formula  space group  case  measured  theory  volume [Å³/atom]
rock-salt ScS  -  under biaxial strain of +2% in the (001) plane  unstrained ScS (Fm-3m): volume 17.23 Å³/atom (diffraction)  GGA-PBEsol  18
monoclinic ordered Mg0.25Zn0.75O  Cc  -  -  GGA-PBEsol  12
trigonal ordered SnWSe2.5Te1.5  P3m1  -  -  rev-vdW-DF2  25
hexagonal WSeTe  P63mc  -  -  PBE+D3(BJ)  22
orthorhombic HfGe2  Cmcm  under biaxial strain of -0.5% in the (001) plane  unstrained HfGe2 (Cmcm): volume 18.03 Å³/atom (diffraction)  PET-OMAD-S (machine-learned potential)  17
cubic K2AgSbBr6  Fm-3m  at 1 GPa  -  r²SCAN  33
tetragonal ordered CsSnCl1.5Br1.5  P-4m2  -  -  GGA-PBE  38
HgZn4S5  R3m  +0.5% uniaxial strain along [1-100]  -  GGA-PBEsol  20
cubic KO4Cl  F-43m  -  volume 17.37 Å³/atom (diffraction)  GGA-PBEsol  18
monoclinic ordered Cd0.75Hg0.25Te  Cm  -  -  Stillinger-Weber (force field)  34
tetragonal Na3PaF8  I4/mmm  uniaxial strain ∥ [001]: +1.2%  unstrained Na3PaF8 (I4/mmm): volume 13.79 Å³/atom (diffraction)  SevenNet-l3i5 (machine-learned potential)  14
TiRuCo2Si8  P2/m  at 4 GPa  -  PET-OMat-S (machine-learned potential)  14